At the GGA-PBEsol level, InGa2Sb3 (I-4m2, #119) shows a density of 5.615 g/cm³, an average nearest-neighbor distance ⟨d_NN⟩ of 2.686 Å, a lattice parameter a of 4.421 Å, a c-axis lattice parameter of 18.75 Å and an average distance from the Sb site to its 4 nearest neighbors of 2.708 Å.
At the GGA-PBEsol level, Mo2CoNi2 (I4mm) shows a density of 9.915 g/cm³, an average nearest-neighbor distance ⟨d_NN⟩ of 2.497 Å, a lattice parameter a of 2.590 Å and an average distance from the Mo site to its 12 nearest neighbors of 2.705 Å.
At the GGA-PBEsol level, Al2PCl (R-3m) shows a density of 2.648 g/cm³, an average nearest-neighbor distance ⟨d_NN⟩ of 2.588 Å, a lattice parameter a of 3.690 Å, a c-axis lattice parameter of 19.21 Å and an average distance from the Al site to its 6 nearest neighbors of 2.675 Å.
At the GGA-PBEsol level, YGaAl2N4 (Pmmm, #47) shows a density of 5.391 g/cm³, an average nearest-neighbor distance ⟨d_NN⟩ of 2.107 Å, a lattice parameter a of 3.045 Å, a cell parameter along the b axis of 4.484 Å, a c-axis lattice parameter of 6.059 Å and an average distance from the Ga site to its 6 nearest neighbors of 2.109 Å.
At the GGA-PBEsol level, Cd2SSe (Cc) shows a density of 5.265 g/cm³, an average nearest-neighbor distance ⟨d_NN⟩ of 2.556 Å, a lattice parameter a of 8.436 Å, a cell parameter along the b axis of 14.61 Å, a c-axis lattice parameter of 8.066 Å and a lattice angle β of the conventional cell of 121.5 degrees.
According to GGA-PBEsol, W3Al (Pm-3n, #223) has a density of 15.80 g/cm³, an average nearest-neighbor distance ⟨d_NN⟩ of 2.550 Å, a lattice parameter a of 4.954 Å and an average distance from the W site to its 14 nearest neighbors of 2.879 Å.
At the GGA-PBEsol level, PtRu2CoSi4 (Pm, #6) shows a density of 8.955 g/cm³, an average nearest-neighbor distance ⟨d_NN⟩ of 2.363 Å, a lattice parameter a of 5.558 Å, a cell parameter along the b axis of 3.020 Å, a c-axis lattice parameter of 6.281 Å and a lattice angle β of the conventional cell of 90.12 degrees.
According to r²SCAN, rock-salt magnesium monosulfide has a density of 2.674 g/cm³, an average nearest-neighbor distance ⟨d_NN⟩ of 2.596 Å, a lattice parameter a of 5.193 Å and an average distance from the Mg site to its 6 nearest neighbors of 2.596 Å. As measured, it has a density of 2.68 g/cm³ (pycnometry) and a = 5.203 Å (powder, X-ray diffraction).
According to GGA-PBE, SrZn2Si2 (P-3m1, #164) has a density of 4.091 g/cm³, an average nearest-neighbor distance ⟨d_NN⟩ of 2.630 Å, a lattice parameter a of 4.250 Å, a c-axis lattice parameter of 7.123 Å and an average distance from the Zn site to its 4 nearest neighbors of 2.495 Å.
According to GGA-PBE, MnSnSe3 (R3, #146) (spins alternating (0001) planes) has a density of 5.509 g/cm³ and an average nearest-neighbor distance ⟨d_NN⟩ of 2.578 Å.
According to PBE+D3(BJ), PtReS3Se (P3m1, #156) has a density of 8.483 g/cm³, an average nearest-neighbor distance ⟨d_NN⟩ of 2.429 Å, a lattice parameter a of 3.278 Å, a c-axis lattice parameter of 11.71 Å and an average distance from the Pt site to its 6 nearest neighbors of 2.496 Å.
At the GGA-PBEsol level, NiAs-type NiTe (P63/mmc) shows a density of 8.736 g/cm³, an average nearest-neighbor distance ⟨d_NN⟩ of 2.613 Å, a lattice parameter a of 3.971 Å, a c-axis lattice parameter of 5.185 Å and an average distance from the Ni site to its 8 nearest neighbors of 2.624 Å. Experiment gives NiTe (P63/mmc) a density of 8.47 g/cm³ (imgreite, calculated from X-ray cell) and a = 3.965, c = 5.358 Å (NiAs type, 298 K).